1. Ta<sub>2</sub>O<sub>5</sub> (C2/m, monoclinic), (010) biaxial strain, ε = -1.5%: DD-RSH-CAM calculated band gap 6.21 eV; vs experiment: unstrained Ta2O5 (Amm2): band gap 4.0 eV (powder, diffuse reflectance)
2. Sn3Si5C8 (P3m1): r2SCAN+rVV10 calculated band gap 0.00 eV
3. C8H10P2 (P21/c), at 1 GPa: rMS-RPBEl calculated band gap 3.56 eV
4. chalcopyrite AgGaTe<sub>2</sub>, (001) plane strained biaxially by +1.5%, remaining dimensions unchanged: DFT-PBEsol calculated band gap 0.18 eV; vs experiment: unstrained AgGaTe2 (chalcopyrite, I-42d): band gap 1.32 eV (298 K, direct)
5. AgInTe<sub>2</sub> (I-42d, tetragonal): hybrid DFT (HSE06) calculated band gap 0.99 eV; vs experiment: band gap 0.95 eV (chalcopyrite)
6. A15 Nb<sub>3</sub>In, (001) biaxial strain, ε = -2%: MS0 calculated band gap 0.00 eV; vs experiment: unstrained Nb3In (Pm-3n): band gap 0 eV (a metal, no gap)
7. K<sub>2</sub>CaI<sub>4</sub> (I4/mmm, tetragonal): DFT (LDA) calculated band gap 3.07 eV
8. W<sub>2</sub>MoCrN<sub>4</sub> (P-6m2, hexagonal): hybrid DFT (HSE06) calculated band gap 0.00 eV
9. Sb9Se4S2 (P-1): DFT-PBEsol calculated band gap 0.00 eV
10. MoRuGe (P-6m2, hexagonal): hybrid DFT (HSE06) calculated band gap 0.00 eV
11. Co<sub>3</sub>Ru<sub>2</sub> (P4/mmm, tetragonal): PBEsol+SOC calculated band gap 0.00 eV
12. Mg2HfZrN4 (P2/m), -1% biaxial strain in the (001) plane: DFT-PBEsol calculated band gap 0.95 eV
13. RbBrF<sub>2</sub> (R-3m, rhombohedral): AM05 calculated band gap 2.91 eV
14. LaNi2Ge (Cmcm), +0.8% biaxial strain in the (001) plane: DFT-PBEsol calculated band gap 0.00 eV
15. Rb<sub>2</sub>ReCl<sub>6</sub> (Fm-3m, cubic): DFT (LDA) calculated band gap 0.60 eV
16. Cu<sub>7</sub>Si<sub>2</sub> (P-3m1, trigonal), at p = 3 GPa: hybrid DFT (HSE06) calculated band gap 0.00 eV
17. ordered CuInS<sub>1.5</sub>Te<sub>0.5</sub> (C2, monoclinic), at p = 1 GPa: hybrid DFT (HSE06) calculated band gap 1.22 eV
18. Sc<sub>2</sub>ZnCoGa<sub>4</sub> (Amm2, orthorhombic): DFT (r2SCAN) calculated band gap 0.00 eV
19. Pb4N2BrI (R-3m): hybrid DFT (HSE06) calculated band gap 0.00 eV
20. CaMgO<sub>2</sub> (Pmmn, orthorhombic): optB88-vdW calculated band gap 4.22 eV
21. LuNbO<sub>4</sub> (P2/c, monoclinic), fixed BiNbO<sub>4</sub> cell: B3LYP calculated band gap 5.30 eV
22. PdAu2Sn4 (R-3m): N12 calculated band gap 0.00 eV
23. Ir<sub>3</sub>SiO<sub>8</sub> (Immm, orthorhombic): DFT (LDA) calculated band gap 0.00 eV
24. Zn2SnSiAs4 (I-4): hybrid DFT (HSE06) calculated band gap 1.37 eV
25. Pt<sub>2</sub>Al (Pnma, orthorhombic): r2SCAN+rVV10 calculated band gap 0.00 eV
26. As<sub>4</sub>GeS<sub>8</sub> (F-43m, cubic): hybrid DFT (HSE06) calculated band gap 1.48 eV
27. CaNbVO<sub>6</sub> (P-1, triclinic), ordering with P-1 symmetry, 67% of pairs unlike: hybrid DFT (HSE06) calculated band gap 4.18 eV
28. In<sub>2</sub>Se (Fmm2, orthorhombic), at p = 6 GPa: hybrid DFT (HSE06) calculated band gap 0.00 eV
29. WMo3Se8 (P-6m2), -3% biaxial strain in the (0001) plane: evGW0@r2SCAN calculated band gap 1.40 eV
30. In<sub>4</sub>NP<sub>2</sub>As (I-42m, tetragonal): HISS calculated band gap 0.65 eV
31. alpha-cristobalite GeO2 (P41212): hybrid DFT (HSE06) calculated band gap 5.55 eV; vs experiment: GeO2 (rutile, P42/mnm): band gap 4.6 eV (single crystal, spectroscopic ellipsometry)
32. wolframite-type GaTaO<sub>4</sub>, (010) biaxial strain, ε = +2%: LAK calculated band gap 4.10 eV; vs experiment: unstrained GaTaO4 (P2/c): band gap 4.61 eV (powder, diffuse reflectance)